{"formula": "ordered YSc0.5Ga0.5N2", "sg": "#160", "xc": "PBEsol", "cell volume per atom [Å³/atom]": 12.3}
{"formula": "Cd2Ge", "sg": "#225", "xc": "PET-OMat-S (machine-learned potential)", "lowest ω_opt(Γ) (< 0 if imaginary) [cm⁻¹]": 82.75}
{"formula": "Pb2SnSe3", "sg": "#47", "case": "external pressure of 4.5 GPa", "xc": "PBEsol", "cell volume per atom [Å³/atom]": 23.2}
{"formula": "Zr3Si3N8", "sg": "#5", "xc": "mBJ", "m_e* [mₑ]": 0.83}
{"formula": "GaAlNP", "sg": "P3m1", "xc": "PBE", "lattice parameter a [Å]": 3.546, "unit cell dimension c [Å]": 5.852, "calculated density [g/cm³]": 3.692, "mean nearest-neighbor separation [Å]": 2.050}
{"formula": "La4Y2O9", "sg": "C2/m", "xc": "PBE", "lattice parameter a [Å]": 13.90, "b-axis length [Å]": 3.865, "unit cell dimension c [Å]": 9.038, "calculated density [g/cm³]": 6.166, "mean nearest-neighbor separation [Å]": 2.326, "lattice angle β of the conventional cell [degrees]": 103.3}
{"formula": "SiC", "sg": "R3m", "xc": "optB88-vdW", "cell volume per atom [Å³/atom]": 15.5, "experiment": "SiC (P3m1): volume = 10.35 Å³/atom (diffraction)"}
{"formula": "Ta2O5", "sg": "Pmm2", "case": "-1% biaxial strain in the (001) plane", "xc": "PET-MAD-S 1.6 (machine-learned potential)", "elastic strain energy [meV per atom]": 2.836, "⟨σ_∥⟩ (tension positive) [GPa]": -3.708}
{"formula": "MnFe2Ni9", "sg": "#123", "case": "+1% biaxial strain parallel to (001)", "xc": "PBE", "total magnetic moment per atom [Bohr magnetons per atom]": 1.19}
{"formula": "InAl4GaN6", "sg": "#156", "case": "+3% biaxial strain parallel to (10-10)", "xc": "PET-OMAD-S (machine-learned potential)", "elastic strain energy [meV per atom]": 21.89, "⟨σ_∥⟩ (tension positive) [GPa]": 9.980}
{"formula": "ordered YSc0.5In0.5N2", "sg": "#160", "case": "-4.5% (0001) biaxial strain, out-of-plane dimension fixed", "xc": "vdW-DF-C09", "m_e* [mₑ]": 0.32}
{"formula": "MoAs", "sg": "#194", "xc": "LDA", "remark": "doubtful: it includes the strain energy of another functional's geometry", "ΔE_f [eV/atom]": -0.29}
{"formula": "SmCuSn", "sg": "#186", "xc": "PBEsol", "remark": "doubtful", "density of electronic states g(E) within roughly 0.2 eV on either side of the Fermi level [states/eV per atom]": 3.138}
{"formula": "B2 TiRu", "sg": "#221", "xc": "PBEsol", "density of electronic states g(E) within roughly 0.2 eV on either side of the Fermi level [states/eV per atom]": 0.267, "average v_F [10⁵ m/s]": 6.651}
{"formula": "ordered Cd0.5Zn0.5S0.5Se0.5", "sg": "#156", "case": "uniaxially strained by -0.8% along [0001]", "xc": "PET-OMat-S (machine-learned potential)", "cell volume per atom [Å³/atom]": 24.8}
{"formula": "Zn3InAlO6", "sg": "#160", "case": "uniaxially strained by +2% along [0001]", "xc": "PBEsol", "lowest ω_opt(Γ) (< 0 if imaginary) [cm⁻¹]": 54.87}
{"formula": "Ca5Ge3H", "sg": "#140", "xc": "PBE+D3(BJ)", "cell volume per atom [Å³/atom]": 23.7}
{"formula": "rutile (TiO2)", "xc": "HSE06", "calculated bandgap energy [eV]": 3.26, "experiment": "band gap = 3.1 eV (rutile, bulk)"}
{"formula": "Zr2TiN3", "sg": "#12", "xc": "PET-MAD-S 1.6 (machine-learned potential)", "cell volume per atom [Å³/atom]": 11.3}
{"formula": "GeSi6C", "sg": "#6", "case": "uniaxially strained by +1.6% along [010]", "xc": "PBEsol", "largest C–ligand distance in the first coordination shell [Å]": 2.091, "mean transverse normal strain [%]": -0.342}
{"formula": "ordered SiAs0.5P0.5", "case": "nanosheet, both in-plane lattice constants changed by +2%", "xc": "HSE06@PBE", "remark": "doubtful", "valence band maximum below the vacuum level [eV]": 6.00}
{"formula": "Sr2RuSnO6", "sg": "#87", "case": "+1.6% [001] uniaxial strain, lateral dimensions fixed", "xc": "PBEsol", "total magnetic moment per atom [Bohr magnetons per atom]": 0.20}
{"formula": "NbAg", "sg": "#123", "xc": "PBEsol", "lattice parameter a [Å]": 2.743, "unit cell dimension c [Å]": 4.469, "calculated density [g/cm³]": 9.917, "mean nearest-neighbor separation [Å]": 2.743, "minimum first-shell coordination distance d_min of Ag [Å]": 2.743, "largest Ag–ligand distance in the first coordination shell [Å]": 2.959}
{"formula": "monoclinic AlNbO4", "sg": "C2/m", "case": "+1% uniaxial strain along [100], other dimensions held", "xc": "RPBE", "calculated bandgap energy [eV]": 3.69}
{"formula": "Ba2YCu3O8", "sg": "#123", "case": "-3% (001) biaxial strain, out-of-plane dimension fixed", "xc": "PBE", "elastic strain energy [meV per atom]": 27.47, "⟨σ_∥⟩ (tension positive) [GPa]": -12.55}
{"formula": "rhombohedral BiFeO3", "sg": "#161", "case": "external pressure of 5 GPa", "xc": "PBE", "calculated bandgap energy [eV]": 0.97}
{"formula": "Mg2ZnO3", "sg": "#164", "case": "uniaxially strained by -0.8% along [0001]", "xc": "r2SCAN+D4", "low-frequency dielectric constant": 13.0}
{"formula": "ordered In0.2Al0.8Sb", "sg": "#8", "case": "at the lattice parameters of InGa4Sb5", "xc": "PBEsol", "m_e* [mₑ]": 0.25}
{"formula": "Cd2Au", "sg": "#140", "xc": "LDA", "cell volume per atom [Å³/atom]": 19.5}
{"formula": "cubic perovskite AgNbO3", "case": "at the lattice parameters of AgWO3", "xc": "PBEsol", "calculated direct gap E_g,dir [eV]": 1.583, "experiment": "unstrained AgNbO3 (Pbcm): band gap = 2.8 eV (polycrystal, UV-vis absorption)"}
{"formula": "KMgNiO6I", "sg": "#149", "case": "+3.6% biaxial strain parallel to (0001)", "xc": "PBEsol", "m_e* [mₑ]": 0.72}
{"formula": "ordered Sc0.75Al0.25N", "sg": "#65", "case": "-1.6% biaxial strain parallel to (001)", "xc": "PET-OMAD-S (machine-learned potential)", "cell volume per atom [Å³/atom]": 10.2}